Computed values

In the lab, LiAlSi2O6 (C2/c) shows a volume of 9.72 Å³/atom (diffraction). r²SCAN+D4 predicts that tetragonal LiAlSi2O6 (I-42d, No. 122) has a volume of 12 Å³/atom. r²SCAN+rVV10 gives tetragonal Cs2KBiBr6 (I4/m, No. 87) a volume of 40 Å³/atom. DFT (r2SCAN) predicts that tetragonal GdCo2B2C (I4/mmm, No. 139) has a volume of 11 Å³/atom. Experiment gives CoO2 (Cm) a volume of 10.12 Å³/atom (diffraction). DFT (r2SCAN) gives O1-CoO2 a volume of 10 Å³/atom. DFT (r2SCAN) gives Cr2GaC (P63/mmc) a volume of 12 Å³/atom. DFT (PBE) gives tetragonal Ca2MnAsCl3 (P4/mmm, No. 123) a volume of 26 Å³/atom. DFT (r2SCAN) predicts that TiMnAs (Pnma) has a volume of 15 Å³/atom. DFT (r2SCAN) gives rhombohedral Hf5SnC3S (R3m, No. 160) a volume of 15 Å³/atom. In experiments on LiBeN (P21/c), the volume is 8.58 Å³/atom (diffraction). DFT (PBE) predicts that LiBeN (P21/c) has a volume of 9 Å³/atom. DFT (r2SCAN) gives tetragonal Pd5TlSb (P4/mmm, No. 123) a volume of 18 Å³/atom. r²SCAN+rVV10 predicts that hexagonal Na3Bi (P63/mmc, No. 194) has a volume of 29 Å³/atom. DFT (r2SCAN) gives tetragonal RaBa2(O2)3 (I4/mmm, No. 139) a volume of 17 Å³/atom. r²SCAN+rVV10 gives trigonal InCrSe3 (P-3m1, No. 164) a volume of 25 Å³/atom. When Sr4Fe4O11 (Cmmm) is measured, the volume is 12.17 Å³/atom (diffraction). DFT (r2SCAN) gives orthorhombic Sr4Fe4O11 (Pmmm, No. 47) a volume of 12 Å³/atom. DFT (r2SCAN) gives hexagonal KCuSe (P63/mmc, No. 194) a volume of 24 Å³/atom. DFT (r2SCAN) gives tetragonal ZrMnGa5 (P4/mmm, No. 123) a volume of 17 Å³/atom.